[DFT-HSE06] RbLa2PS2 (P-3m1): computed E_g = 1.74 eV
[DFT-r2SCAN] SrZr2CN2 (P-3m1): computed E_g = 0.00 eV
[HSE06 with spin-orbit coupling] Li3InSb2 (I-42d): computed E_g = 1.13 eV
[rev-vdW-DF2] MoS2 (P-62c): computed E_g = 1.15 eV
[DFT-r2SCAN] Rb2SrTaO3F3 (R3m): computed E_g = 5.36 eV
[DFT-HSE06] gamma-copper iodide (F-43m): computed E_g = 2.72 eV [experiment: band gap 2.95 eV]
[GW (G0W0 from r2SCAN)] MgGa2Te4 (I-4), start: r²SCAN: computed E_g = 2.62 eV
[DD-r2SCANH with spin-orbit coupling] calcium orthostannate (Pbam): computed E_g = 5.74 eV [experiment: band gap 5.05 eV]
[GW (G0W0 from r2SCAN)] Be4MoN4 (P63mc), start: r²SCAN: computed E_g = 2.26 eV
[DFT-HSE06] RbNaLu2O4 (P63/mmc): computed E_g = 5.31 eV
[HSEsol] BPH (Cm): computed E_g = 2.80 eV
[DFT-HSE06] Li4CaGd4Mg3Si4O16F8 (P1): computed E_g = 5.90 eV
[DD-RSH-CAM with spin-orbit coupling] Cu2ZnSiTe4 (I-4): computed E_g = 1.20 eV [experiment: Cu2ZnSiTe4 (tetragonal, I-42m): band gap 1.47 eV]
[r2SCANh] lanthanum arsenide (F-43m): computed E_g = 2.12 eV
[DFT-r2SCAN] NaTaS2 (P63/mmc): computed E_g = 0.00 eV
[DFT-HSE06] Ca15Tc(O2)16 (I4/mmm): computed E_g = 3.13 eV
[DFT-r2SCAN] Sc3Hf4NbN8 (P4/mmm): computed E_g = 0.00 eV
[r2SCANh] Bi12AuIn19O48 (P1): computed E_g = 2.90 eV
[DFT-HSE06] Ba7Zr(BO3)6 (R-3): computed E_g = 5.80 eV
[DFT-HSE06] PbY2F8 (C2/m): computed E_g = 7.35 eV
[r2SCAN+rVV10] W19S36 (R3): computed E_g = 0.73 eV
[HSEsol] AuIn26As26I (R3m): computed E_g = 0.00 eV
[DFT-r2SCAN] CaHf4O9 (P1), no spin: computed E_g = 4.74 eV
[rev-vdW-DF2] (AsF5)15(PF5) (P-6m2): computed E_g = 4.69 eV